Computed values

formula, symmetry, case, method, remark, result, lab value
Ti2CSn MAX phase, P63/mmc, "neutral Sn vacancy, 32-atom cell, from the pure elements", PBE, -, energy of formation 1.7 eV, -
CoNiSi₂, "P2₁, monoclinic", "(001) slab, 8.8 Å thin film", r²SCAN, -, density of electronic states g(E) within roughly 0.2 eV on either side of the Fermi level 0.471 states/eV per atom, -
ordered Rb₀.₅K₀.₅AlF₄, "Cmmm, orthorhombic", -, PBEsol, -, m_e* 0.51 m0, -
SrCo2As2, I4/mmm, "(101) surface, 11.1 Å film", r²SCAN, doubtful: it includes the strain energy of another functional's geometry, surface energy per unit area 1.0 J m-2, -
ordered Ga₀.₂₅Al₀.₇₅As, "C2/m, monoclinic", "substitutional selenium impurity at the arsenic site (next to 3 Al and 3 Ga), 6.25% Se-doped, under -1.2% (112̄0) epitaxial strain", PBEsol, -, a-axis lattice constant 6.411 angstrom; lattice parameter b 3.783 angstrom; c 11.95 angstrom; average distance from the impurity site to the 6 nearest atoms 2.712 angstrom; per-atom volume change ΔV/V_0 0.095 %, -
Y₃ScO₆, "R3, rhombohedral", -, r²SCAN, -, calculated bandgap 5.1 eV, -
Sn2GeSi, P-4m2, "neutral Ge vacancy, under +0.5% of biaxial strain in the (001) plane, 32-atom cell", PBEsol, -, average outward movement of the atoms coordinating the defect site -0.361 angstrom; largest displacement of a host atom 0.449 angstrom, -
1T-hafnium(IV) sulfide, -, "2D sheet, 2-layer stack", PBE+D3(BJ), -, cleavage energy E_cl 0.4 J m-2, -
NaCl-type yttrium monoantimonide, -, "neutral antimony-site vacancy, supercell of 32 atoms", LAK, -, density of electronic states g(E) within roughly 0.4 eV on either side of the Fermi level 0.200 states/eV per atom, -
hcp elemental ruthenium, -, -, PBE, -, density of electronic states g(E) within roughly 0.4 eV on either side of the Fermi level 0.838 states/eV per atom, -
CaGa₂P₂, "P6₃/mmc, hexagonal", -, PBE, -, a-axis lattice constant 3.868 angstrom; c 16.52 angstrom; density 3.746 g/cm^3; mean NN distance 2.544 angstrom; separation of the closest pair of atoms 2.448 angstrom, "a = 3.824, c = 16.393 Å (hexagonal, single crystal, 200 K), density 3.853 g/cm³ (hexagonal, single crystal, 200 K, X-ray density)"
HfPtSSe₃, "Pm, monoclinic", -, PBE+D3(BJ), -, a-axis lattice constant 5.763 angstrom; lattice parameter b 3.682 angstrom; c 6.043 angstrom; density 8.323 g/cm^3; mean NN distance 2.496 angstrom; angle β between the conventional lattice vectors a and c 90.87 deg, -
BC8 carbon, -, -, MEAM (force field), -, volume per atom 5 A^3/atom, "C (Fd-3m): volume 5.67 Å³/atom (293 K, diffraction)"
MgZn₂O₃, "R3, rhombohedral", -, PBE+D3(BJ), -, calculated largest gap near E_F 1.569 eV; calculated E_LUMO − E_HOMO 1.569 eV, "MgZn2O3 (alloy, P63mc): band gap 3.99 eV (film, optical transmission)"
Ti₂NbN₃, "Immm, orthorhombic", -, RPBE, doubtful: it includes the strain energy of another functional's geometry, E_form -1.3 eV per atom, -
rhombohedral GeSe, R3m, "sheet, 2 layers", PBE, -, direction-averaged hole mass m_h (harmonic mean) 1.408 m0, -
CoNi₃Si₈, "P4/mmm, tetragonal", -, r2SCAN+rVV10, -, density of electronic states g(E) within roughly 0.4 eV on either side of the Fermi level 0.151 states/eV per atom, -
RuCoNi₂Si₈, "R3̄m, rhombohedral", -, r²SCAN, -, volume per atom 13 A^3/atom, -
indium metal, "Fm3̄m, cubic", "(001) slab, 9.2 Å thin film", LDA, -, electron work function 4.3 eV, "In (I4/mmm): work function 4.09 eV (polycrystal, photoelectric effect)"
NbReSi₄, "C2/m, monoclinic", -, PBE, -, separation of the closest pair of atoms 2.634 angstrom, -
GeSi₄C, "P3m1, trigonal", "(112̄0) slab, 7.2 Å thin film", PBEsol, -, mean NN distance 2.114 angstrom; film thickness (nucleus to nucleus) 6.638 angstrom; separation of the closest pair of atoms 1.816 angstrom, -
Ga₂NP, "R3m, rhombohedral", -, r²SCAN, -, E_form -0.3 eV per atom, -
Sn2GeSSe5, -, "Sb substituting for Sn (next to 2 S and 4 Se) in a sheet, 1 in 6", r2SCAN+rVV10, doubtful: it includes the strain energy of another functional's geometry, substitution energy E_sub 0.9 eV, -
TiMo₂VTe₈, "Pm, monoclinic", "2D sheet, 1L", LDA, -, density of electronic states g(E) within roughly 0.2 eV on either side of the Fermi level 0.564 states/eV per atom, -
GaBi, -, "(110) film, about 11 Å thick, with Sb for the outermost Bi", HSE06+D3(BJ), -, calculated bandgap 0.4 eV, -
ordered Ta₀.₅Nb₀.₅P, "Cm, monoclinic", "neutral hydrogen interstitial defect, supercell of 36 atoms", PBE, -, density of electronic states g(E) within roughly 0.4 eV on either side of the Fermi level 0.221 states/eV per atom, -
TaSiC2, R3m, -, PBEsol, -, E_form 0.1 eV per atom, -
lithium calcium orthosilicate, "I4̄2m, tetragonal", "(100) slab, 12.6 Å thin film", r²SCAN, -, ionization potential 7.1 eV, -
titanium(IV) selenide, -, "substitutional hafnium impurity at the titanium site in a sheet, 1 in every 12 substituted", RPBE, -, ionization potential 5.3 eV, -
Pb₃S₂Se, "P3̄m1, trigonal", "(101̄0) slab, 7.3 Å thin film", TPSS, -, calculated bandgap 1.1 eV, -
Ba4HF3Cl4, I-42m, -, PBE+D3(BJ), doubtful: it includes the strain energy of another functional's geometry, mixing energy relative to BaFCl and BaHCl in the P4/nmm structure 0.346 meV/atom, -
Sc2Se2Te, I-4m2, "(100) surface, 8.2 Å film", PBEsol, -, ionization potential 5.4 eV, -